DFT results

- Fe2B (I4/mcm): GGA-PBEsol volume per atom 8.6 A^3/atom; vs measured: volume = 9.24 Å³/atom (diffraction)
- Ca₂Ti₂SnO₈ (C2/m): vdW-DF3-opt1 volume per atom 12.8 A^3/atom
- Zn₃V₂O₈ (R-3m), biaxial ε_∥ = -1%, (0001) plane: MACE-MPA-0 (machine-learned potential) volume per atom 11.6 A^3/atom
- AgMnZnAsTe₄ (I-4): GGA-PBEsol magnetic moment per atom 0.62 μB per atom
- beta-SnS (Cmcm), biaxial ε_∥ = +1%, (010) plane: GGA-PBEsol (remark: doubtful: the gap is so narrow that the bands may be inverted) orientationally averaged effective hole mass (harmonic average) 0.092 m_e; vs measured: unstrained SnS (orthorhombic, Pnma): hole mass = 0.95 m_e (density-of-states)
- Rb₂ScSbS₄ (P2/m): HSE computed minimum vertical band gap 2.306 eV
- YSn₃ (P4/mmm), using the NpSn₃ cell parameters: HSE N(E) within ~0.4 eV of E_F 0.410 states/eV per atom
- ZrAuGa (P6₃/mmc): r²SCAN formation energy from the elements -0.63 eV per atom
- In₂GaN₃ (P-4m2): GGA-PBEsol formation energy from the elements -0.14 eV per atom
- MgZrPdZn (F-43m): PET-OMat-S (machine-learned potential) longitudinal acoustic velocity (polycrystalline average) 4.817 km s⁻¹, shear sound speed (polycrystalline) 2.459 km s⁻¹, Debye characteristic temperature from elastic data 315.3 K
- CdZn₂S₂Se (R3m): vdW-DF-cx formation energy from the elements -0.72 eV per atom
- CaBiSe2Br (C2/m): GGA-PBEsol volume per atom 29.4 A^3/atom